## NaBiTe2 (R-3m), (11-20)-oriented surface, 9.0 Å thick film
PBE results
surface energy: 0.3 J/m2

## CrGeTe2 (Pnnm)
PBEsol results
formation energy: 0.1 eV/atom

## rock-salt TiC (Fm-3m), (0 0 1)-oriented surface, 13.0 Å thick film
LDA (VWN) results
density of states within about 0.2 eV of the Fermi level: 0.137 states/eV per atom

## Ge11Si (P1), Sb_Ge center (site 3 of 11), 1 of 22 replaced
r2SCAN+rVV10 results
remark: doubtful: it includes the strain energy of another functional's geometry
substitution energy: 0.8 eV

## TaTiCN (P4/mmm), Sb_Ti center, 1 of 8 replaced
PBE results
remark: doubtful
substitution energy: 7.0 eV

## Ga2AlPAs2 (P3m1), (11-20)-oriented surface, 4.0 Å thick film
SCAN results
electron affinity: 3.7 eV

## CdHgZn3S5 (R3m), (11-20)-oriented surface, 3.9 Å thick film
PBEsol results
ionization energy: 6.0 eV

## CoNiAl2 (P4/mmm)
PBEsol results
lattice constant a: 2.820 Å
lattice constant c: 5.775 Å
density: 6.203 g/cm³
mean distance to the nearest neighbour: 2.456 Å
shortest distance between two atoms: 2.450 Å

## stage-1 LiC6, (10-10)-oriented surface, 3.7 Å thick film
PBEsol results
work function: 6.3 eV

## NaTi2O4 (Fd-3m)
PBE results
volume: 12 Å³/atom
lab value: NaTi2O4 (Pnma): volume = 10.51 Å³/atom (diffraction)

## Sn2Pt2S3Se5 (Pm), nanosheet, N = 2 layers
rVV10 results
cleavage energy: 0.4 J/m2

## TiTaNbO6 (C2/m), neutral Nb_Ta center (site 1 of 2), 36-atom cell, chemical potentials of the pure elements
r²SCAN results
remark: doubtful: it includes the strain energy of another functional's geometry
formation energy: 0.7 eV